First-principles data

## BGaP2 in R3m, rhombohedral, under biaxial strain of +1% in the (10-10) plane
r2SCAN meta-GGA results
strain energy: 2.704 meV atom⁻¹
mean in-plane stress σ∥ (positive = tensile): 2.720 GPa

## Al4MoTi3 in C2/m, monoclinic
r2SCAN meta-GGA results
density of states within about 0.2 eV of the Fermi energy: 0.669 states/eV per atom

## SSe5Sn3 in R3, rhombohedral, [1-100]–[11-20] shear strain: +2.4%
evGW0@r2SCAN results
calculated Eg^dir: 1.616 eV
measured: unstrained SSe5Sn3 (alloy, P-3m1): optical gap 1.41 eV (300 K, piezoreflectance)

## As5In6P in C222, orthorhombic
r2SCAN+D3(BJ) results
formation energy from the elements: -0.37 eV per atom

## Mg5STe4 in R3m, rhombohedral
MS-B86bl results
remark: doubtful: it includes the strain energy of another functional's geometry
formation energy from the elements: -0.99 eV per atom

## Al2BIr6 in Fm-3m, cubic
PET-MAD-S 1.6 (machine-learned potential) results
lowest optical phonon frequency at Γ (imaginary shown as negative): 34.39 1/cm

## S6SnTiZr in Cm, monoclinic
vdW-DF2 results
hole conductivity effective mass (directional harmonic mean): 1.241 m0

## F6GeKLi in P312, trigonal
PET-MAD-S 1.6 (machine-learned potential) results
average volume per atom: 14.3 Å3/atom

## CoInIrSc in I-4m2, tetragonal
r2SCAN meta-GGA results
calculated VBM–CBM gap: 0.00 eV

## FSSr in C2/m, monoclinic
AFQMC results
cohesive energy of the solid: 4.769 eV per atom

## Ta3W2Zr in P4/mmm, tetragonal, uniaxial [001] strain of +1%
EAM (force field) results
average volume per atom: 17.7 Å3/atom

## MoN4W3 in Pm, monoclinic
r2SCAN meta-GGA results
average volume per atom: 11.7 Å3/atom

## Pb2Cd2S3Te in Cm, +0.8% uniaxial strain along [010]
GGA-PBEsol results
remark: doubtful: this method may have relaxed the cell to another structure than the given one
calculated VBM–CBM gap: 0.46 eV

## KLiPdCl6 in P312, -2.4% biaxial strain in the (11-20) plane
r2SCAN meta-GGA results
remark: without LO-TO splitting
ω_max(Γ): 349 1/cm

## Al4AsP3 in P3m1
PET-OMat-S (machine-learned potential) results
remark: without LO-TO splitting
ω_max(Γ): 447 1/cm

## Pd2Ta in Immm, orthorhombic, -2.25% [001] uniaxial strain, lateral dimensions fixed
HISS results
remark: without LO-TO splitting
ω_max(Γ): 234 1/cm

## Br4InNa2Tl in P2/m, monoclinic, uniaxial [100] strain of -3%
N12 results
average volume per atom: 31.1 Å3/atom

## CaCuO2 in P4/mmm, tetragonal, uniaxial [110] strain of -0.75%
HSE06 hybrid DFT results
remark: without LO-TO splitting
ω_max(Γ): 608 1/cm
measured: CaCuO2 (infinite-layer, P4/mmm): highest zone-centre phonon 573 cm⁻¹ (film, 300 K, infrared reflectivity)

## O3PbZr in Cm, monoclinic
HSE06 hybrid DFT results
calculated VBM–CBM gap: 3.63 eV

## K2MgNa2P4Zn3 in Fmm2, orthorhombic, +3% [100] uniaxial strain, lateral dimensions fixed
HSE06 hybrid DFT results
avg. NN distance rNN: 2.726 Å
shortest P–neighbor distance in the first coordination shell: 2.460 Å
largest P–ligand distance in the first coordination shell: 2.608 Å

## AlCo2Ge2 in P-3m1, trigonal, under biaxial strain of +2% in the (0001) plane
r2SCAN meta-GGA results
average volume per atom: 13.6 Å3/atom

## AgAuInPd in Pmmm, orthorhombic
HSEsol+SOC results
calculated VBM–CBM gap: 0.00 eV

## PdRh2Sb in I4/mmm, tetragonal
GGA-PBEsol results
density of states within about 0.2 eV of the Fermi energy: 0.991 states/eV per atom
mean Fermi velocity ⟨vF⟩: 3.158 10⁵ m/s
Hill-averaged shear modulus GH: 58.22 GPa
VRH-averaged elastic modulus E: 160.3 GPa
C11: 262.7 GPa
C12: 184.8 GPa

## BaP in C2/m
HSE06 hybrid DFT results
calculated Eg^dir: 0.414 eV